Calculated properties

When the (100) surface of Sn2SSe in Pmn21 (8.2 Å film) is calculated with LDA, the VBM depth below vacuum is 5.31 eV.
We ran HSE06@PBE on a neutral O interstitial in Al2PAs in P-4m2 (32-atom cell) and found that its theoretical largest spacing between adjacent energy levels near the Fermi level is 2.084 eV and its theoretical occupied-unoccupied gap is 2.084 eV.
When the (11-20) surface of In2GaAs3 in P3m1 (8.4 Å film) is calculated with PBEsol, the VBM depth below vacuum is 4.96 eV.
When the (11-20) surface of InGa2Al2Sb5 in R3m (8.9 Å film) is calculated with PBE+D3, the VBM depth below vacuum is 4.55 eV.
When a neutral S vacancy defect in rhombohedral InCuSSe in R3m (28-atom simulation cell, with respect to the elemental phases) is calculated with SevenNet-0 (machine-learned potential), the E_f is 1.16 eV.
When the orthorhombic Al6Co (110) surface in Immm (11.3 Å thick layer) is calculated with PBE, the workfunction is 4.22 eV.
When a free-standing 2D crystal of monoclinic BiSbSeTe2 in C2/m (1L) is calculated with HSE06@PBE, the CBM depth below vacuum is 4.13 eV.
We ran rev-vdW-DF2 on a free-standing 2D crystal of monoclinic ordered W0.25Mo0.75O3 in Cm (2L) (remark: doubtful) and found that its VBM depth below vacuum is 8.84 eV.
We ran HSEsol on the monoclinic Hg3Cd2Se2Te3 (010) surface in Cm (4.6 Å thick layer) and found that its CBM depth below vacuum is 3.63 eV.
We ran r²SCAN on the (110) surface of TiGeSi in Fdd2 (6.4 Å film) and found that its D(E) averaged from about 0.2 eV below to about 0.2 eV above EF is 0.576 states/eV per atom.
We ran PET-OMat-S+D3(BJ) (machine-learned potential) on rhombohedral BiSbSe3 in R3m and found that its average volume per atom is 27.4 Å^3/atom.
When kesterite SnZnCu2Se4 in I-4 (at a (001) biaxial strain of +2.4%) is calculated with PBEsol, the length of lattice vector a is 5.802 Å and the cell parameter along the c axis is 10.97 Å. In experiments on unstrained SnZnCu2Se4 (I-4), a = 5.695, c = 11.342 Å (295 K, neutron powder Rietveld refinement).
We ran PBEsol on triclinic ordered Hg0.4Zn0.6S in P1 and found that its length of lattice vector a is 3.907 Å, its b-axis lattice constant is 3.907 Å and its cell parameter along the c axis is 16.43 Å.
When a (11-20) slab of ScB2 (~8 Å thick, outermost Sc replaced by Y) is calculated with r²SCAN, the workfunction is 2.87 eV.
We ran r²SCAN on the hexagonal WHfN2 (11-20) surface in P-6m2 (5.8 Å thick layer) and found that its D(E) averaged from about 0.2 eV below to about 0.2 eV above EF is 0.612 states/eV per atom.
We ran LDA on a neutral C vacancy defect (site 1 of 5) in rhombohedral ordered Sn0.2Si0.8C in R3m (40-atom simulation cell, with respect to the elemental phases) and found that its E_f is 3.62 eV.
When the (11-20) surface of MgCd3ZnTe5 in R3m (9.0 Å film) is calculated with PBEsol, the surface formation energy is 0.28 J/m².
We ran PET-OMat-S (machine-learned potential) on Mo on the Fe site in trigonal FeScGe in P31m (1 out of 9) and found that its ΔE_sub is 0.77 eV.
We ran PBEsol on rhombohedral ordered Ga0.5Al0.5N in R3m and found that its average volume per atom is 10.9 Å^3/atom.
We ran r²SCAN on monoclinic Al5Ga3Sb2As6 in Cm and found that its conduction-band effective mass is 0.11 m₀.
We ran r²SCAN on the 3C-SiC (110) surface (H-capped slab of thickness 4.6 Å) and found that its VBM depth below vacuum is 5.43 eV.
When As on the S site in monoclinic BaS2 in C2/c (with 25% arsenic) is calculated with PBE (remark: doubtful), the theoretical largest spacing between adjacent energy levels near the Fermi level is 0.327 eV. In experiments on BaS2 (C2/c), the band gap is 2.72 eV (nanostructure, diffuse reflectance).
We ran LDA on the (100) surface of ZrO2 in Pca21 (10.4 Å film) and found that its CBM depth below vacuum is 4.21 eV. As measured, ZrO2 (phase not stated) has an electron affinity of 2.4 eV.
When Ge substituting for As (next to 3 Ga and 1 In) in In2GaSbAs2 in P3m1 (1 in 8) is calculated with LDA, the ΔE_sub is 0.54 eV.
When orthorhombic Ti3NbO8 in Cmmm is calculated with PBEsol, the enthalpy of formation is -3.02 eV atom⁻¹.
We ran PBEsol on Hg on the Al site in rhombohedral AlBSb2 in R3m (1 out of 7) and found that its ΔE_sub is 0.55 eV.
We ran MACE-MPA-0 (machine-learned potential) on the (100) surface of Pb6S5Se in C2/m (6.4 Å film) and found that its surface formation energy is 0.48 J/m².
We ran r2SCAN+D3(BJ) on trigonal TiZrS3Se in P3m1 and found that its length of lattice vector a is 3.577 Å and its cell parameter along the c axis is 11.66 Å.
We ran PBE on the rhombohedral GaScMgO4 (11-20) surface in R3m (6.6 Å thick layer) (remark: doubtful: it includes the strain energy of another functional's geometry) and found that its surface formation energy is 1.10 J/m².
When the CrB-type SrSi (001) surface (12.2 Å thick layer) is calculated with PBE, the mean nearest-neighbor separation is 2.834 Å, the slab thickness d between the centres of the outermost atoms is 10.72 Å and the minimum nearest-neighbour distance is 2.396 Å.
We ran PBEsol on the monoclinic ordered Hf0.5Zr0.5O2 (010) surface in P21/c (7.3 Å thick layer) and found that its CBM depth below vacuum is 3.89 eV.
When the rhombohedral ordered Mg0.5Cd0.5Se (11-20) surface in R3m (8.6 Å thick layer) is calculated with r²SCAN, the theoretical minimum direct energy gap is 2.482 eV.